First-principles data

BEEF-vdW run on GaAl2InAs2PSb [Pm] finished: largest normal-mode wavenumber at the simulation cell's Brillouin-zone center = 390.3 1/cm, alloy formation enthalpy from the Pm parent compounds GaAl3As2PSb and GaIn3As2PSb = 3.334 meV atom⁻¹
HSE06 hybrid DFT run on intermetallic Pt2AuIn [P4/mmm] (remark: without LO-TO splitting) finished: highest optical phonon frequency at Γ = 169 1/cm
DFT (PBEsol) run on Ag3NbS4 [I-43m] finished: mean atomic volume = 18.2 Å³/atom
TASK run on silver tantalum oxide AgTaO3 [C2/m], -0.8% biaxial strain in the (010) plane finished: calculated direct band gap = 2.839 eV
DFT (PBEsol) run on Cs2GeF2Cl4 [I4/mmm] finished: average high-frequency dielectric constant = 2.619, direction-averaged n(0) = 1.618
SevenNet-0 (machine-learned potential) run on intermetallic TaCo2Al [Fm-3m], -2.25% biaxial strain in the (001) plane (remark: without LO-TO splitting) finished: highest optical phonon frequency at Γ = 236 1/cm
r2SCAN meta-GGA run on lanthanum rhodium silicide LaRhSi [P4/nmm] (remark: doubtful: it relaxed to a cell whose proportions differ from the given one's by over 8%) finished: lowest zone-center optical phonon frequency (negative if imaginary) = 99.34 1/cm
DD-r2SCANH run on K2InBiCl6 [R3], +2.25% shear strain between [11-20] and [0001] finished: calculated direct band gap = 4.145 eV
r2SCAN+rVV10 run on graphite (C) [P63/mmc], started as P63/mmc finished: mass per unit volume = 2.287 g/cm3, average nearest-neighbor distance = 1.419 Å, a-axis length = 2.457 Å, unit-cell edge length c = 6.672 Å, shortest distance between carbon and a neighbouring atom = 1.419 Å [measured: density 3.52 g/cm³ (hexagonal diamond (lonsdaleite, 2H), theoretical density from lattice constants), a = 2.45, c = 6.712 Å (2H graphite, powder, anode from discharged Li(Ni,Co,Mn)O2 cell, before storage, X-ray diffraction)]
EAM (force field) run on intermetallic Ti2Ni [I4/mmm], +1.2% biaxial strain in the (001) plane finished: strain energy = 0.521 meV atom⁻¹, average in-plane normal stress (+ tensile, − compressive) = 0.471 GPa
r2SCAN meta-GGA run on titanium nickel copper silicide TiNiCuSi2 [I-4m2], on the lattice of ZrNiCuSi2 finished: average nearest-neighbor distance = 2.406 Å, mean Ti-site bond distance (CN = 16) = 2.991 Å
HSE06 hybrid DFT run on AgZnPO4 [I-4] finished: lowest zone-center optical phonon frequency (negative if imaginary) = 74.15 1/cm
HSE06 hybrid DFT run on calcium arsenide CaAs3 [C2/m] finished: mean atomic volume = 23.3 Å³/atom [measured: CaAs3 (P-1): volume 22.86 Å³/atom (diffraction)]
SevenNet-l3i5 (machine-learned potential) run on K2TeO4 [I4/mmm] finished: bulk elastic modulus = 54 GPa
vdW-DF2 run on atokite (SnPd3), +2.4% biaxial strain in the (001) plane finished: mean atomic volume = 18.7 Å³/atom [measured: unstrained SnPd3 (Pm-3m): volume 15.61 Å³/atom (diffraction)]
DD-r2SCANH run on ordered Hg0.2Zn0.8Te [P3m1] finished: calculated Eg = 1.38 eV
AM05 run on scandium carbide Sc3C2 [R-3m] (remark: doubtful: it includes the strain energy of another functional's geometry) finished: ΔE (vs. P-3m1 phase) = 8.71 meV atom⁻¹
MS-B86bl run on hafnium sulfide Hf2S [P63/mmc] finished: mean atomic volume = 19.2 Å³/atom
r2SCAN meta-GGA run on lanthanum palladium gallium arsenide La2Pd2GaAs [P-6m2] finished: ρλ along the c-axis = 18.25 10⁻¹⁶ Ω m²
DFT (PBEsol) run on ordered Cd0.25Hg0.75S0.25Se0.25Te0.5 [Cm] finished: mean atomic volume = 30.5 Å³/atom
HSE06 hybrid DFT run on CaSO4 [Pmn21] finished: calculated Eg = 7.78 eV
DFT (PBEsol) run on ordered Mg0.5Zn0.5S [I-42d] finished: mean atomic volume = 20.8 Å³/atom
HSE06 hybrid DFT run on InScZnSSe3 [P1] finished: calculated Eg = 2.97 eV
MACE-MPA-0 (machine-learned potential) run on intermetallic BaLa2Ru [R3m] finished: elastic modulus C44 = 6.58 GPa, VRH Poisson's ratio = 0.326, longitudinal wave speed cL in a polycrystal = 2.423 km/s, vt (polycrystal) = 1.231 km/s, Debye temperature (elastic) = 120.6 K